GGA-PBEsol run on damiaoite (PtIn2) finished: D(E) averaged from about 0.2 eV below to about 0.2 eV above EF = 0.380 states/eV per atom, mean magnitude of the group velocity on the Fermi surface = 11.37 10⁵ m/s
r²SCAN run on tantalum vanadium oxide TaVO4 [Pmmm, #47] finished: D(E) averaged from about 0.4 eV below to about 0.4 eV above EF = 0.332 states/eV per atom, spin polarisation near the Fermi level = 74.14 %, largest atomic spin magnetic moment = 1.814 μB
SevenNet-0 (machine-learned potential) run on TiVCr2C2 [P4mm] finished: mean atomic volume = 10.6 Å³ per atom
GGA-PBEsol run on Ni (nickel) finished: mean atomic volume = 10.4 Å³ per atom [experiment: volume 10.94 Å³/atom (diffraction)]
PBE+SOC run on Janus SnSSe finished: calculated band gap = 0.69 eV [experiment: SnSSe (alloy, P-3m1): band gap 1.59 eV (nanostructure, diffuse reflectance)]
WC run on hafnium tantalum niobium carbide HfTa2Nb2C5 [R-3m, #166] finished: D(E) averaged from about 0.2 eV below to about 0.2 eV above EF = 0.272 states/eV per atom
PBE+D2 run on FeCl2 (ferrous chloride) [C2/m, #12], in the MnCl2 lattice finished: magnetic moment per atom = 0.00 μB per atom [experiment: unstrained FeCl2 (R-3m): saturation moment per atom 1.467 μB (single crystal, in a saturating field, 4.2 K, saturation magnetisation above the metamagnetic transition)]
GGA-PBE run on ordered HfTe1.5S1.5, nanosheet, biaxially strained in plane by +3% finished: WF = 4.80 eV
GGA-PBE run on MoGeSi [I4mm, #107] finished: enthalpy of formation = -0.24 eV/atom
GGA-PBEsol run on Li3P (lithium phosphide) [P6/mmm, #191] (remark: without LO-TO splitting) finished: ω_max(Γ) = 550 1/cm
GGA-PBE run on intermetallic FeCoNi2 [F-43m, #216], under 6 GPa pressure finished: mean atomic volume = 10.9 Å³ per atom
GGA-PBE run on intermetallic Ni3Cu3Sn2 [Pm, #6], -3% uniaxial deformation along [001] finished: D(E) averaged from about 0.2 eV below to about 0.2 eV above EF = 0.510 states/eV per atom, strain energy = 5.999 meV atom⁻¹, σ_uniaxial (tensile > 0) = -4.923 GPa
GGA-PBE run on Ge (germanium) finished: VRH shear modulus G = 44.23 GPa, E_VRH = 106.4 GPa, C11 = 104.1 GPa, C12 = 37.36 GPa, C44 = 53.39 GPa, Voigt-Reuss-Hill Poisson ratio ν_VRH = 0.203 [experiment: shear modulus 56.6 GPa (diamond, isotropic polycrystal average), Young's modulus 131.6 GPa (isotropic aggregate from single-crystal elastic constants), C11 128.35 GPa (single crystal, 298 K), C12 48.3 GPa (single crystal, 298 K), C44 67 GPa (single crystal, 293 K, ultrasonic), Poisson's ratio 0.28]
WC run on B1 lanthanum monosulfide finished: D(E) averaged from about 0.2 eV below to about 0.2 eV above EF = 0.546 states/eV per atom, mean magnitude of the group velocity on the Fermi surface = 7.244 10⁵ m/s
GGA-PBE run on Fe4SnSi3 [R3], +1% uniaxial strain along [0001], other dimensions held finished: D(E) averaged from about 0.2 eV below to about 0.2 eV above EF = 0.832 states/eV per atom, spin polarisation near the Fermi level = -74.94 %, largest atomic spin magnetic moment = 1.547 μB, strain energy = 1.036 meV atom⁻¹, σ_uniaxial (tensile > 0) = 2.866 GPa
PBE+D3(BJ) run on MoCrO5S [Pm, #6], (001) plane strained biaxially by -0.5% finished: strain energy = 0.214 meV atom⁻¹, average in-plane stress (σxx + σyy)/2 (tensile > 0) = -0.404 GPa